Calculated properties

DFT-PBEsol gives Ca$_2$N$_3$P (Cmc2$_1$) (remark: without LO-TO splitting) a highest Γ-point phonon frequency of 983 cm⁻¹. DFT-r2SCAN gives As$_5$Ga$_6$InSb$_2$ (Imm2) (-1% biaxial strain in the (001) plane) (remark: without LO-TO splitting) a highest Γ-point phonon frequency of 270 cm⁻¹. DFT-r2SCAN predicts that Cl$_3$Cs$_2$FH$_2$ (Fmm2) (+2.4% uniaxial strain along [100]) (remark: without LO-TO splitting) has a highest Γ-point phonon frequency of 2835 cm⁻¹. DFT-PBEsol gives HgSe$_4$SiTl$_2$ (I$\bar{4}$2m) (at 0.5 GPa) (remark: without LO-TO splitting) a highest Γ-point phonon frequency of 386 cm⁻¹. DFT-PBEsol gives ordered Cd$_{0.5}$Hg$_{0.5}$Te (R3m) (remark: without LO-TO splitting) a highest Γ-point phonon frequency of 149 cm⁻¹. PET-OMat-S (machine-learned potential) gives InRu$_3$Sc$_4$ (P4/mmm) (remark: without LO-TO splitting) a highest Γ-point phonon frequency of 291 cm⁻¹. DFT-r2SCAN predicts that Cs$_2$GaI$_4$Na (P2/m) (remark: without LO-TO splitting) has a highest Γ-point phonon frequency of 115 cm⁻¹. DFT-HSE06 gives Ba$_2$O$_3$Zn (Pnma) (remark: without LO-TO splitting) a highest Γ-point phonon frequency of 500 cm⁻¹. DFT-r2SCAN gives ordered AlAs$_{0.5}$Sb$_{0.5}$ (R3m) (remark: without LO-TO splitting) a highest Γ-point phonon frequency of 361 cm⁻¹. DFT-PBEsol predicts that Br$_2$Cl$_4$HfK$_2$ (I4/m) (remark: without LO-TO splitting) has a highest Γ-point phonon frequency of 310 cm⁻¹. DFT-r2SCAN predicts that delafossite AgInO2 (R-3m) (-1% uniaxial strain along [11-20]) (remark: without LO-TO splitting) has a highest Γ-point phonon frequency of 612 cm⁻¹. In the lab, unstrained AgInO2 (3-layer polytype, R-3m) shows a highest zone-centre phonon of 614 cm⁻¹ (powder, Raman). DFT-PBEsol gives K2ZnF4 (I4/mmm) (remark: without LO-TO splitting) a highest Γ-point phonon frequency of 423 cm⁻¹. N12 gives Ni$_2$Zn$_3$Zr (P6/mmm) (remark: without LO-TO splitting) a highest Γ-point phonon frequency of 336 cm⁻¹. DFT-HSE06 predicts that RuZr$_3$ (Immm) (remark: without LO-TO splitting) has a highest Γ-point phonon frequency of 215 cm⁻¹. Stillinger-Weber (force field) gives CdHgSe$_4$Zn$_2$ (P3m1) (+4.5% shear strain between [11-20] and [1-100]) (remark: without LO-TO splitting) a highest Γ-point phonon frequency of 322 cm⁻¹. DFT-r2SCAN gives Ge2Sn3 (R3m) (remark: without LO-TO splitting) a highest Γ-point phonon frequency of 228 cm⁻¹. DFT-HSE06 predicts that TaMo2N (C2/m) (remark: without LO-TO splitting) has a highest Γ-point phonon frequency of 682 cm⁻¹. DFT-PBEsol predicts that BaF$_6$Sn (Fm$\bar{3}$m) (+0.8% biaxial strain in the (001) plane) (remark: without LO-TO splitting) has a highest Γ-point phonon frequency of 574 cm⁻¹. CHGNet 0.3.0 (machine-learned potential) predicts that GeN$_2$Na$_2$ (I4/mmm) (+1.5% biaxial strain in the (100) plane) (remark: without LO-TO splitting) has a highest Γ-point phonon frequency of 822 cm⁻¹. optB88-vdW gives NbPt2 (Immm) (+1.6% biaxial strain in the (001) plane) (remark: without LO-TO splitting) a highest Γ-point phonon frequency of 177 cm⁻¹. DFT-r2SCAN gives Ge$_4$TaV (C2/m) (at 10 GPa) (remark: without LO-TO splitting) a highest Γ-point phonon frequency of 281 cm⁻¹. DFT-PBEsol predicts that Cu$_2$S$_2$SiTe$_2$Zn (C2) (+0.75% biaxial strain in the (001) plane) (remark: without LO-TO splitting) has a highest Γ-point phonon frequency of 446 cm⁻¹. DFT-PBEsol predicts that BaCa$_2$OP$_2$Sr (I4mm) (-0.5% uniaxial strain along [001]) (remark: without LO-TO splitting) has a highest Γ-point phonon frequency of 383 cm⁻¹. r2SCAN+rVV10 gives ordered PbS$_{0.5}$Te$_{0.5}$ (R$\bar{3}$m) (at 2 GPa) (remark: without LO-TO splitting) a highest Γ-point phonon frequency of 179 cm⁻¹. EAM (force field) predicts that Pt3Ag5 (R-3m) (remark: without LO-TO splitting) has a highest Γ-point phonon frequency of 223 cm⁻¹. rVV10 gives 2H-Se$_2$W (+2.4% shear strain between [11-20] and [1-100]) (remark: without LO-TO splitting) a highest Γ-point phonon frequency of 289 cm⁻¹. Experimentally, unstrained Se2W (P63/mmc) has a highest zone-centre phonon of 310 cm⁻¹ (resonant Raman scattering). DFT-PBEsol gives Li9NS3 (Pm-3m) (remark: without LO-TO splitting) a highest Γ-point phonon frequency of 585 cm⁻¹. r2SCAN+D3(BJ) gives Br$_6$CsMgSb (P312) (at 6 GPa) (remark: without LO-TO splitting) a highest Γ-point phonon frequency of 298 cm⁻¹. DFT-r2SCAN predicts that monoclinic ordered AgGaSe0.5S0.5Te (C2, No. 5) (biaxially strained by -0.5% in the (001) plane) (remark: without LO-TO splitting) has a highest Γ-point phonon frequency of 322 cm⁻¹. PET-MAD-S 1.6+D3(BJ) (machine-learned potential) gives BeCu$_2$S$_3$SeSi (Cm) (remark: without LO-TO splitting) a highest Γ-point phonon frequency of 572 cm⁻¹. SevenNet-0 (machine-learned potential) gives CrRbSe$_2$ (I$\bar{4}$m2) (remark: doubtful: it relaxed to a cell whose proportions differ from the given one's by over 8%; without LO-TO splitting) a highest Γ-point phonon frequency of 215 cm⁻¹. DFT-PBEsol predicts that Ga$_4$Ge$_3$O$_{14}$Si (R$\bar{3}$m) (remark: without LO-TO splitting) has a highest Γ-point phonon frequency of 955 cm⁻¹.